At the DFT-PBEsol level, CoRh$_{4}$Ti$_{5}$ (space group P4/mmm) shows a volume of 14.1 Å³ per atom.

According to SevenNet-0 (machine-learned potential), SrBa3S4 (space group R-3m) has a lowest optical phonon at the zone centre (negative if imaginary) of 50.46 cm⁻¹.

At the DFT-HSE06 level, Ca$_{2}$MgSbBi (space group Cmc2$_{1}$) shows a theoretical band gap of 0.86 eV.

According to DFT (LDA), CuAlO2 (space group I-42d) has a density of states within about 0.2 eV of the Fermi level of 0.509 states/eV per atom.

According to DFT-PBEsol, Ba$_{2}$Pt (space group R$\bar{3}$m) has a volume of 42.6 Å³ per atom.

According to DFT-HSE06, Li3NbO4 (space group I4/mmm) has a formation energy of -2.49 eV per atom.

According to DFT-r2SCAN, ZrTa$_{2}$C$_{2}$ (space group Immm) has a theoretical band gap of 0.00 eV.

At the TASK level, ordered AgBr$_{0.75}$I$_{0.25}$ (space group I$\bar{4}$2m) shows a mean electron effective mass of 0.30 electron masses.

According to r2SCAN+rVV10+SOC, In$_{2}$Ga$_{4}$Te$_{3}$SSe$_{2}$ (space group Cm) has an energy of mixing from InGa2Te2Se and InGa2S2Se in the Cm structure of 17.23 meV/atom.

At the DFT (LDA) level, SrGe2Te3 (space group P-3m1) shows a formation energy of -0.58 eV per atom.

According to DFT-r2SCAN, Sc3CuO6 (space group P-1) has a lattice constant a of 3.259 Å, a lattice constant b of 5.135 Å, a lattice constant c of 6.605 Å, a density of 4.525 g/cm³, a mean distance to the nearest neighbour of 1.949 Å and a shortest distance from Sc to its first shell of neighbours of 2.059 Å.

According to DFT-PBEsol, ordered InP$_{0.5}$As$_{0.5}$ (space group R3m) (remark: without LO-TO splitting) has a highest zone-center phonon frequency of 318 cm⁻¹.

According to PET-OMAD-S+D3(BJ) (machine-learned potential), ordered InAs$_{0.2}$Sb$_{0.8}$ (space group Imm2) has a volume of 32.1 Å³ per atom.

According to DFT-PBEsol, ordered Cd$_{0.75}$Zn$_{0.25}$Te (space group Pmm2) has a volume of 32.5 Å³ per atom.

According to DFT-PBEsol, CsCl-type RuSi (shear strain of +1.12% between the [110] and [001] directions) has a density of states within about 0.2 eV of the Fermi level of 0.113 states/eV per atom, an energy relative to the unstrained cell of 0.407 meV/atom and a shear stress of 0.975 GPa.

Experiment gives InTe (Fm-3m) a = 6.154 Å. Experiment gives InTe (I4/mcm) a density of 6.29 g/cm³ (298 K). According to DFT-r2SCAN, InTe (space group Fm$\bar{3}$m) has a lattice constant a of 6.229 Å, a density of 6.662 g/cm³, a mean distance to the nearest neighbour of 3.114 Å, a shortest distance from In to its first shell of neighbours of 3.114 Å and a longest distance from In to its first shell of neighbours of 3.114 Å.